DFT (PBEsol) gives a Sn atom occupying an In lattice site in chalcopyrite copper indium selenide [I4̄2d] (1 in 8) an a of 5.783 Å, a c of 11.63 Å, a mean dopant–neighbour distance over the 4 closest atoms of 2.716 Å and a change in cell volume per atom of 0.535 %.
DFT (PBE) gives InGa₂Al₃Sb₆ [P31m] a calculated band-gap energy of 0.19 eV.
DFT (PBE) predicts that Si2N2O [Cmc21] has a calculated band-gap energy of 5.32 eV.
r2SCAN meta-GGA predicts that PdNiSi₂ [Pmn2₁] has a density of states within about 0.2 eV of the Fermi energy of 0.234 states/eV per atom.
DFT (PBE) predicts that the (001) surface of Co3Cu2 [C2/m] (11.8 Å film) has an E_vac − E_F of 4.04 eV.
DFT (PBEsol) gives a K atom occupying a Sr lattice site in B1 strontium monoxide (1 in 16) an a of 5.144 Å, a mean dopant–neighbour distance over the 6 closest atoms of 2.692 Å and a change in cell volume per atom of 0.613 %.
DFT (PBEsol) predicts that a (100)-oriented CoNiSi₄ surface [P4/nmm] (5.6 Å film) has a γ_surf of 1.82 J/m2.
When undoped CaSb2O6 (layered structure, P-31m) is measured, the band gap is 3.6 eV. HSE06+D4 gives a N atom occupying an O lattice site in PbSb2O6-type calcium metaantimonate [P3̄1m] (4.17% N) a calculated largest eigenvalue gap in the neighborhood of the Fermi level of 3.416 eV, a calculated HOMO-LUMO energy gap ΔE_HL of 3.416 eV, a total spin magnetic moment of the cell of 1 μ_B and a highest spin moment of any atom of 0.711 μ_B.
r2SCAN+rVV10 predicts that a thin film exposing the (100) face of WRuO₄ (about 10 Å thick ({110} on the underlying tetragonal axes), with Se for the outermost O) has a density of states within about 0.2 eV of the Fermi energy of 0.273 states/eV per atom, a near-E_F spin polarization of -28.15 % and a highest spin moment of any atom of 0.537 μ_B.
DFT (PBE) gives the (11-20) surface of In5P3As2 [R3m] (8.6 Å film) a conduction band minimum below the vacuum level of 4.07 eV.
r2SCAN+D3(BJ) predicts that ordered W₀.₅Mo₀.₅Se₁.₇₅Te₀.₂₅ [Cm] has an a of 27.09 Å, a length of lattice vector b of 3.330 Å and a c of 5.759 Å.
DFT-LDA gives Ta substituting for Mo in WMoSe4 [P-6m2] (1 in 4) a substitutional energy of -0.25 eV.
DFT (PBE) gives a Bi atom occupying a Sn lattice site in La₂CaSnO₆ [R3̄] (1 in 4) a total spin magnetic moment of the cell of 0.924 μ_B and a highest spin moment of any atom of 0.180 μ_B.
WC predicts that Zr2TiN3 [P-3m1] has a density of states within about 0.4 eV of the Fermi energy of 0.340 states/eV per atom.
DFT (PBEsol) gives WHf₂VO₈ [C222] a V/N of 12.9 A^3/atom.
Experiment gives bulk CdI2 (phase not stated) a band gap of 3.5 eV. PBE0@PBE gives a freestanding sheet of 24H-cadmium diiodide [P3m1] (3 layers) a calculated band-gap energy of 3.96 eV.
DFT (PBEsol) gives a neutral P vacancy (next to 6 Y) in Y₃InP₄ [Pm3̄m] (32-atom cell) a density of states within about 0.4 eV of the Fermi energy of 0.274 states/eV per atom.
PBEsol+D3 gives a (101̄0)-oriented B4 magnesium selenide surface (14.6 Å film) a conduction band minimum below the vacuum level of 3.70 eV.
PW91 gives a neutral Li vacancy in ordered Na₀.₂₅Li₀.₇₅H [Pm3̄m] (32-atom cell) (remark: doubtful) a total spin magnetic moment of the cell of 0.370 μ_B and a highest spin moment of any atom of 0.010 μ_B.
DFT (PBE) predicts that YGaScInN4 [Pmm2] (remark: doubtful: the cell and its end members may not have kept one structure) has an energy relative to the composition-weighted average of Y₂ScInN₄ and Ga₂ScInN₄ in their Pmmm forms of -16.98 meV per atom.
WC gives a (001)-oriented Mg₂Ag surface [I4/mmm] (10.1 Å film) a density of states within about 0.2 eV of the Fermi energy of 0.323 states/eV per atom.
DFT (PBEsol) gives Y₇InO₁₂ [Pm] a V/N of 13.3 A^3/atom.
As measured, bulk PbS (Fm-3m) has a band gap of 0.41 eV (powder, diffuse reflectance). HSE06 hybrid DFT predicts that the (110) surface of galena (PbS) [Fm-3m] (10.6 Å film) has a calculated band-gap energy of 0.49 eV.
DFT (PBE) predicts that ordered Ta₀.₂Nb₀.₈N [P6̄m2] has an a of 2.958 Å and a c of 14.43 Å.